1. orthorhombic Ca2Ga2O5 [Ima2, No. 46], (010) facet: r²SCAN surface energy 1.27 J/m²
2. cubic Hf3TaN4 [Pm-3m, No. 221]: r²SCAN volume 11.3 Å³ per atom
3. monoclinic LiSrGaN2 [C2/m, No. 12]: DD-r²SCANH with spin-orbit coupling calculated band gap 3.70 eV
4. trigonal Mn2Fe7 [P-3m1, No. 164], Se_i: r²SCAN binding energy of one added Se atom -1.70 eV, volume that one added Se atom takes up 21.0 Å³, change of the cell's net moment with one Se atom added 1.47 μB
5. orthorhombic Bi2TeO6 [Cmce, No. 64], (131) facet: r²SCAN+rVV10 (remark: about 1.8 eV less on a face of like energy; the crystal distorts in a learned potential) semilocal electron affinity 4.72 eV, semilocal ionisation energy 6.98 eV
6. La4Pt2Bi [I-42d]: r²SCAN density 8.88 g/cm³, energy above competing phases 84 meV/atom, cohesive energy 5.25 eV/atom, states at Fermi level 1.03 per eV per atom
7. Sn3SiO5 [P21]: HSE06 calculated band gap 2.28 eV
8. olivine Cd2GeO4: HSE06 calculated band gap 2.81 eV [measured: band gap = 3.15 eV (powder, photoelectrolysis spectra)]
9. cubic ScNi [Pm-3m, No. 221]: r²SCAN shear modulus 50 GPa, Young's modulus 130 GPa
10. orthorhombic Cs2Cu2SnTe4 [Ibam, No. 72], NSP calculation: r²SCAN+rVV10 calculated least direct gap 0.74 eV
11. orthorhombic ordered CuTe0.75Se0.25 [Pmm2, No. 25]: r²SCAN shear modulus 11 GPa, Young's modulus 30 GPa
12. hexagonal WRu5 [P-62m, No. 189]: r²SCAN net moment 0.00 μB per atom
13. orthorhombic Fe2B7 [Pbam, No. 55], (010) facet: r²SCAN adsorption energy of H by r2SCAN -1.17 eV, adsorption energy of CO by r2SCAN -1.72 eV, adsorption energy of H less that of CO by r2SCAN 0.55 eV
14. BaMo(PO4)2 [P-1]: r²SCAN+U shear modulus 37 GPa, Young's modulus 94 GPa
15. InHf3N2 [P63/mmc]: PBEsol density 12.77 g/cm³, energy above competing phases 28 meV/atom, states at Fermi level 0.45 per eV per atom
16. tetragonal ZrIn [P4/mmm, No. 123]: r²SCAN+rVV10 bulk modulus 104 GPa